Simulation summary

ScAl₃N₄ (#156) by PET-OMat-S (machine-learned potential) -> V/N 12 A^3/atom
Cd₄Zn₂SSe₅ (#156) by GGA-PBEsol -> electron effective mass 0.07 m_0
Ir₂Pd (#139), (001)-plane biaxial strain: +0.8% by GGA-PBEsol -> electronic DOS in a window of about ±0.2 eV centered on the Fermi energy 1.258 states/eV per atom, mean Fermi velocity ⟨v_F⟩ 4.164 10⁵ m/s, E_strain 2.441 meV per atom, mean in-plane stress (negative in compression) 3.481 GPa
HfSSe (#10), +0.5% uniaxial deformation along [001] by PBE+D3(BJ) (remark: without LO-TO splitting) -> highest-frequency Γ mode without LO–TO splitting 310 cm^-1
InGa₂N₂As (#8) by PET-MAD-S 1.6 (machine-learned potential) -> polycrystalline shear modulus in the Voigt-Reuss-Hill approximation 56.98 GPa, polycrystalline Young's modulus (Hill) 147.3 GPa, VRH Poisson's ratio 0.292, calculated Vickers hardness (empirical relation) 8.604 GPa, polycrystalline longitudinal elastic wave velocity v_l 5.595 km/s, transverse sound velocity v_t of the polycrystalline aggregate 3.030 km/s
SnCuPF (P4/mmm) by PET-MAD-S 1.6 (machine-learned potential) -> E_form -0.7 eV atom⁻¹
BaCdF2Cl2 (R-3m) by PET-MAD-S 1.6 (machine-learned potential) -> second-order elastic constant C11 23.45 GPa, second-order elastic constant C12 62.32 GPa, second-order elastic constant C13 36.73 GPa, second-order elastic constant C33 41.02 GPa, second-order elastic constant C44 17.62 GPa
ideal beta-cristobalite SiO₂, +1.2% uniaxial deformation along [001] by Vashishta (force field) -> E_strain 0.367 meV per atom, σ (uniaxial, tension positive) 0.564 GPa
HfSiO₄ (#65) by GGA-PBE -> V/N 10 A^3/atom; vs experiment: HfSiO4 (I41/amd): volume = 10.73 Å³/atom (diffraction)
Sn₂C₃ (#160) by vdW-DF -> electronic DOS in a window of about ±0.2 eV centered on the Fermi energy 0.151 states/eV per atom
InScNP (#156), fixed InScNAs cell by PET-OMat-S (machine-learned potential) -> lowest Γ-point phonon frequency excluding acoustic modes (imaginary reported as negative) 88.02 cm^-1
MgLaScO₄ (#107) by MACE-MPA-0 (machine-learned potential) -> V/N 13 A^3/atom
Ca4P2O (I4/mmm) by r²SCAN -> density ρ 2.598 g/cm^3, average nearest-neighbor distance ⟨d_NN⟩ 2.529 Å, cell length a 4.498 Å, cell length c 15.05 Å, P-site bond length averaged over the 9 nearest neighbours 3.106 Å; vs experiment: a = 4.497 Å
BaCd₂P₂ (#164), (0001)-plane biaxial strain: -0.8% by GGA-PBEsol -> electron effective mass 0.07 m_0
Ag2ClI (P4mm) by PBE+D3(BJ) -> electron effective mass 0.21 m_0
KNaH₂ (#123), sheared by +1.5% between the [110] and [001] axes by BLYP+D3(BJ) -> calculated E_g 2.7 eV
Ba₃HfSn₂O₉ (#123) by GGA-PBE -> V/N 15 A^3/atom
InAlPAs (#160), (0001)-plane biaxial strain: -1.5% by GFN1-xTB (tight binding) -> lowest Γ-point phonon frequency excluding acoustic modes (imaginary reported as negative) -25.49 cm^-1
AlB₃N₄ (#215) by GGA-PBE -> E_form -0.9 eV atom⁻¹
zincblende BeSe, -1% uniaxial deformation along [110] by GGA-PBEsol -> static dielectric constant 8
TaNbSe₂S₂I₄, 2D sheet, in-plane uniaxial ε = +3%, ⊥ shortest lattice translation by GGA-PBE -> ionization potential (IP) 5.1 eV
MgCd₂Zn₂O₅ (#12), -2.25% axial strain along [100] at fixed cross-section by GGA-PBE -> calculated smallest direct gap 1.510 eV
hcp Cs by DFT-LDA -> electronic DOS in a window of about ±0.2 eV centered on the Fermi energy 1.257 states/eV per atom, mean Fermi velocity ⟨v_F⟩ 5.337 10⁵ m/s
MoSSe (#187), (0001)-plane biaxial strain: -2.25% by PBE+D3(BJ) (remark: doubtful) -> directional harmonic mean hole mass ⟨1/m_h*⟩⁻¹ 0.949 m_0